DFT results

Q: What does r2SCAN meta-GGA give for AgF6NaPt (P-31c, No. 163)?
A: The r2SCAN gap without the coupling is 2.10 eV.

Task: estimate the r2SCAN meta-GGA result for Al4BaO8Pb (Imm2, No. 44).
Answer: r2SCAN gap without the coupling 4.87 eV

Q: What does r2SCAN meta-GGA give for O9RbS2V (P212121, No. 19)?
A: The r2SCAN gap without the coupling is 1.96 eV.

Q: What does r2SCAN meta-GGA give for C20H6F10N2 (P-1, No. 2)?
A: The r2SCAN gap without the coupling is 1.94 eV.

Q: What does r2SCAN meta-GGA give for C12H16BrFN2Pd (P-1)?
A: The r2SCAN gap without the coupling is 3.41 eV.

Q: What does r2SCAN meta-GGA give for C9H18N2O4 (P21, No. 4)?
A: The r2SCAN gap without the coupling is 5.02 eV.

Task: estimate the r2SCAN meta-GGA result for LaAg2BiO2S2 (P4mm).
Answer: r2SCAN gap without the coupling 1.04 eV

Q: What does r2SCAN meta-GGA give for magnesium titanate (I4/mcm, No. 140)?
A: The r2SCAN gap without the coupling is 2.61 eV.
Experiment gives MgTiO3 (geikielite, R-3) a band gap of 3.7 eV.

Q: What does r2SCAN meta-GGA give for Bi4PbTe7 (P-3m1, No. 164)?
A: The r2SCAN gap without the coupling is 0.73 eV.
In experiments on it, the band gap is 0.2 eV.

Task: estimate the r2SCAN meta-GGA result for calcium titanate (R-3c, No. 167).
Answer: r2SCAN gap without the coupling 2.78 eV
Experimentally, CaTiO3 (perovskite) has a band gap of 3.5 eV (approximate value).

Q: What does r2SCAN meta-GGA give for Cs3InO3 (P21/c)?
A: The r2SCAN gap without the coupling is 2.89 eV.

Task: estimate the r2SCAN meta-GGA result for AgCl6Nb (C2/m, No. 12).
Answer: r2SCAN gap without the coupling 1.32 eV

Q: What does r2SCAN meta-GGA give for C26H36Cd2N2Se6 (P-1, No. 2)?
A: The r2SCAN gap without the coupling is 2.77 eV.

Task: estimate the r2SCAN meta-GGA result for InTe (P63/mmc).
Answer: r2SCAN gap without the coupling 0.70 eV
Experiment gives InTe (P63/mmc) a band gap of 1.8 eV (film, 2 layers, scanning tunnelling spectroscopy).

Q: What does r2SCAN meta-GGA give for CsRbNaBi (P63mc)?
A: The r2SCAN gap without the coupling is 0.42 eV.

Task: estimate the r2SCAN meta-GGA result for CdO7Rb4Si2 (P-1, No. 2).
Answer: r2SCAN gap without the coupling 2.90 eV

Task: estimate the r2SCAN meta-GGA result for CuSe2Y (P2/m, No. 10).
Answer: r2SCAN gap without the coupling 1.04 eV

Q: What does r2SCAN meta-GGA give for Ag2In2Te3S (C2)?
A: The r2SCAN gap without the coupling is 0.63 eV.

Task: estimate the r2SCAN meta-GGA result for Br6PoRb2 (I4/m, No. 87).
Answer: r2SCAN gap without the coupling 2.84 eV

Task: estimate the r2SCAN meta-GGA result for CdCsS3Y (Cmcm, No. 63).
Answer: r2SCAN gap without the coupling 3.19 eV

Task: estimate the r2SCAN meta-GGA result for O24P6PbTi4 (R-3, No. 148).
Answer: r2SCAN gap without the coupling 3.35 eV

Task: estimate the r2SCAN meta-GGA result for B2F8NaTl (P-3, No. 147).
Answer: r2SCAN gap without the coupling 6.75 eV

Q: What does r2SCAN meta-GGA give for ordered Rb1.5K0.5TlH3 (P-3m1, No. 164)?
A: The r2SCAN gap without the coupling is 2.13 eV.

Q: What does r2SCAN meta-GGA give for CdGeO5Pb (C2/c, No. 15)?
A: The r2SCAN gap without the coupling is 1.32 eV.